- Mo2SSe3 in P3m1, N substituting for S, 1 in 4: PBE+D3(BJ) unit cell dimension a 3.232 Å, c 12.52 Å, mean distance between the dopant and its 3 nearest neighbours 2.004 Å, volume change per atom -1.202 %
- ordered Zr₀.₇₅Ti₀.₂₅N in #166, Hf_Zr (site 2 of 2), 1 in 12: PET-OMat-S (machine-learned potential) energy of substitution -0.08 eV
- Cu2MnSn in Ama2: DFT (PBEsol) (remark: not the ground state) average DOS within approximately ±0.2 eV of the Fermi level 0.677 states/eV per atom, spin polarization around the Fermi energy -25.60 %, maximum local spin moment 2.473 Bohr magnetons; vs measured: Cu2MnSn (Heusler, Fm-3m): ordered moment 4.1 μB (for Mn)
- rock-salt TiN in Fm-3m, (001) surface, 10.5 Å film: DFT (PBEsol) vacuum work function 2.95 eV; vs measured: TiN (Fm-3m): work function 3.74 eV
- WMoSi4 in C2/m, (100) surface, 4.0 Å film: DFT (PBE) average DOS within approximately ±0.2 eV of the Fermi level 0.757 states/eV per atom
- A15 Nb3Ge in Pm-3n: DFT (PBE) mean atomic volume 17.1 Å³/atom; vs measured: volume 17.25 Å³/atom (diffraction)
- Cu₃Ni₃Se₅S in #156: SevenNet-l3i5 (machine-learned potential) shear modulus (VRH average) 6.73 GPa, polycrystalline Young's modulus (Hill) 19.61 GPa, elastic modulus C11 90.25 GPa, elastic modulus C12 83.31 GPa, elastic modulus C13 49.61 GPa, elastic modulus C33 120.8 GPa
- SnGeO4 in Cmmm, (100) surface, 9.7 Å film: HSE06@PBE electron affinity χ 6.97 eV
- ordered MoS₁.₂₅Se₀.₇₅ in #156, Fe_Mo (site 3 of 4), 8.33% Fe: vdW-DF-cx (remark: doubtful) net magnetic moment of the simulation cell (spin only) 2 Bohr magnetons, maximum local spin moment 1.347 Bohr magnetons
- silicon carbide in #119, B_C, under +1% of biaxial strain in the (001) plane, 1 in 16: PBEsol0 (remark: doubtful: the moment doesn't fit the electron count, so bands are partly filled on this k-mesh) calculated maximum bandgap in the neighbourhood of the Fermi energy 1.457 eV, calculated E_LUMO − E_HOMO 0.000 eV, net magnetic moment of the simulation cell (spin only) 0.752 Bohr magnetons, maximum local spin moment 0.117 Bohr magnetons; vs measured: undoped SiC (4H, P63mc): band gap 3.2 eV (indirect)
- Na₃Cl₂Br in #139, (110) surface plane, 8.6 Å film: PET-OMat-S (machine-learned potential) γ_surf 0.12 J/m²
- KCaCO3F in P-6m2, (11-20) surface, 5.2 Å film: DFT (PBE) mean nearest-neighbour distance 1.794 Å, z_max − z_min of the slab's atomic positions 4.462 Å, minimum nearest-neighbour distance 1.267 Å
- WTeSe in #12, nanosheet, 1 layer: rev-vdW-DF2 calculated minimum direct band gap 1.317 eV
- Hf3ZrO8 in Amm2, neutral O vacancy (site 1 of 6), 24-atom cell: DFT (PBEsol) maximum change in position of a host atom 0.074 Å
- zinc blende cadmium selenide, neutral V_Cd, 32-atom cell: PBE+D3 calculated maximum bandgap in the neighbourhood of the Fermi energy 0.656 eV, calculated E_LUMO − E_HOMO 0.000 eV; vs measured: undoped CdSe (zincblende, F-43m): band gap 1.7 eV (300 K)
- ordered Si₀.₅Ge₀.₅ in #15, (001) surface plane, 8.3 Å film, hydrogen-capped: DFT (PBEsol) distance between the slab's top and bottom atomic planes, not counting H 6.951 Å, minimum pair distance r_min (H atoms omitted) 2.333 Å
- HfZrGe₂O₈ in #82: r2SCAN meta-GGA unit cell dimension a 4.863 Å, c 10.53 Å
- LuScSiGeO₇ in #1: MACE-MPA-0 (machine-learned potential) mean atomic volume 12.7 Å³/atom
- ordered Ta₀.₇₅Nb₀.₂₅ in #225, Ti_Ta (next to 4 Nb and 4 Ta), 1 in 24: r2SCAN meta-GGA average DOS within approximately ±0.4 eV of the Fermi level 1.288 states/eV per atom
- MgCdZn₂S₄ in #38, neutral V_S (next to 2 Mg and 2 Zn), 32-atom cell: HSE06@PBE calculated maximum bandgap in the neighbourhood of the Fermi energy 2.550 eV, calculated E_LUMO − E_HOMO 2.550 eV
- CuPt-ordered InGaAs2 in R3m, (11-20) surface, 6.3 Å film: r2SCAN meta-GGA (remark: doubtful: it includes the strain energy of another functional's geometry) γ_surf 0.63 J/m²
- Bi₂Sb₂SeTe₅, nanosheet: SCAN ionization potential (IP) 5.32 eV
- Hg₂ZnTe₃ in #1, Bi_Te (site 3 of 6), 1 in 12: r2SCAN meta-GGA energy of substitution 1.50 eV
- WMoS₂Te₂ in #8: r2SCAN meta-GGA reciprocal of the direction-averaged inverse hole effective mass 0.896 m0